HSE06 hybrid DFT run on cubic ReSrF₆ (Fm3̄m), (001) slab, film 13.0 angstroms in thickness finished: electron affinity = 3.12 eV
r2SCAN meta-GGA run on Sc6ZrS8 (Fm-3m), Se substituting for S (6-fold site), 1 in 32 finished: lattice constant a = 10.40 Å, mean distance from the doped site to its 6 nearest neighbours = 2.694 Å, change in volume per atom = 0.630 %
mBEEF run on cubic Pd₂ZrMg (Fm3̄m), (110) slab, film 4.6 angstroms in thickness finished: work function = 3.88 eV
r2SCAN+SOC run on tetragonal Zn₃Cu₂Ag (P4/mmm), (110) slab, film 4.0 angstroms in thickness finished: work function = 4.32 eV
GGA-PBEsol run on monoclinic CuPS₃ (C2/m) finished: calculated band gap = 0.55 eV; vs measured: CuPS3 (P42/mnm): band gap 2.2 eV (298 K, UV-vis diffuse reflectance)
rev-vdW-DF2 run on tetragonal RuGeSi (P4/nmm), (100) slab, film 10.2 angstroms in thickness finished: work function = 4.97 eV
GGA-PBEsol run on MoAl2Cu3 (C2) finished: density of states within about 0.4 eV of the Fermi level = 0.621 states/eV per atom
PBEsol+DMFT run on trigonal Ni₂SrF₆ (P3̄1m) finished: largest lasting moment of a d shell in the paramagnet = 1.933 μB, largest instantaneous moment of a d shell = 1.949 μB
GGA-PBEsol run on rhombohedral MoZr₂Hf₂C₅ (R3m), neutral Zr vacancy (site 2 of 2), relative to the pure elements, supercell of 30 atoms finished: formation energy = 9.40 eV
HSE06 hybrid DFT run on AlZn₄Pt₂Si, (112̄0)-oriented film, thickness t ≈ 10 Å (ordered-cell indices), Rh substitution at the outermost Pt sites finished: density of states within about 0.2 eV of the Fermi level = 0.277 states/eV per atom
GGA-PBEsol run on L12 Co₃Ta, Y replacing Ta, on 1 of 8 sublattice sites finished: substitution energy = 2.01 eV
PET-OMat-S (machine-learned potential) run on tetragonal NiCoMn₂ (I4̄m2) finished: bulk modulus = 136 GPa
PBEsol+SOC run on cubic Zr₃N₄, Gd replacing Zr, on 1 of 12 sublattice sites (remark: doubtful) finished: net spin moment of the cell = 6.85 μB, largest spin moment on one atom = 6.682 μB, largest orbital moment on one atom, in size = 0.008 μB
optB88-vdW run on Zr2Ti4NbN7 (R-3m) finished: density of states within about 0.4 eV of the Fermi level = 0.416 states/eV per atom
GGA-PBEsol run on YRu2 (P63/mmc) finished: density of states within about 0.4 eV of the Fermi level = 1.098 states/eV per atom
HISS run on ZrZn3 (P63/mmc) finished: calculated band gap = 0.00 eV